First-principles data

formula, symmetry, measured, functional, volume [A^3/atom]
DyAgSe2, I41md, -, r2SCANh, 25
BaTbSb, I4/mmm, -, r2SCAN, 36
CdGaSbS, R3m, -, r2SCAN, 27
CdI2-type HfSe2, -, -, r2SCAN+rVV10, 25
HfGa4C4, P-3m1, -, r2SCAN, 12
η-Fe5Si3, -, volume 11.58 Å³/atom (diffraction), r2SCAN, 11
NaSnF5, C2/c, -, r2SCAN, 16
Ac4Ir6O19, I23, -, r2SCAN, 13
Y4TlS2, Cmcm, -, r2SCAN, 25
CuInSiTe4, I-4, -, r2SCAN+rVV10, 30
Tb3GaC, Pm-3m, -, r2SCAN, 23
CdIn3AsTe4, P1, -, r2SCAN+rVV10, 34
GaAlTe3, Cc, -, r2SCAN+rVV10, 31
YTlSn, Cmcm, -, r2SCAN+rVV10, 26
Mn6Sn2CN, P4/mmm, -, r2SCAN, 14
Nb3Mo3Al2, R32, -, r2SCAN, 16